Simulation summary

[DFT (r2SCAN)] monoclinic NaCm₂F₈ in C2/m, monoclinic: Cm magnetic moment = 6.05 Bohr magnetons
[DFT (r2SCAN)] monoclinic FeNi₃Ge in C2/c, monoclinic: iron site moment = 3.08 Bohr magnetons
[DFT (r2SCAN)] Ba2InGe in Amm2: indium site moment = 0.07 Bohr magnetons
[r²SCAN+U] monoclinic Na₂CrCl₆ in P2₁/c, monoclinic: chromium site moment = 2.16 Bohr magnetons
[r²SCAN+rVV10] triclinic C₁₈H₂₈CuF₂N₄O₆ in P1̄, triclinic: copper site moment = 0.64 Bohr magnetons
[DFT (r2SCAN)] tetragonal Mn₂VGa in P4/mmm, tetragonal: manganese site moment = 3.30 Bohr magnetons, vanadium site moment = -2.12 Bohr magnetons, gallium site moment = -0.07 Bohr magnetons [experiment: Mn2VGa (Fm-3m): ordered moment = -1.28 μB (for Mn, 295 K, neutron diffraction at room temperature), ordered moment = 0.71 μB (for V, 295 K, neutron diffraction at room temperature)]
[r²SCAN+rVV10] monoclinic Ba₃La₂PuTe₆ in C2/m, monoclinic: plutonium site moment = 5.43 Bohr magnetons
[DFT (r2SCAN)] tetragonal MoNi₉Sn₂ in P4/mmm, tetragonal: molybdenum site moment = 0.27 Bohr magnetons
[r²SCAN+U] trigonal LiNiAcF₆ in P312, trigonal: nickel site moment = 1.75 Bohr magnetons
[DFT (r2SCAN)] monoclinic La₂ScIn₂ in C2/m, monoclinic: scandium site moment = -0.05 Bohr magnetons
[DFT (r2SCAN)] HfZrCo2 in P4/mmm: hafnium site moment = -0.20 Bohr magnetons, zirconium site moment = -0.20 Bohr magnetons, cobalt site moment = 1.46 Bohr magnetons
[DFT (r2SCAN)] orthorhombic FeCoAlB₂ in Amm2, orthorhombic: iron site moment = 1.48 Bohr magnetons, cobalt site moment = 0.73 Bohr magnetons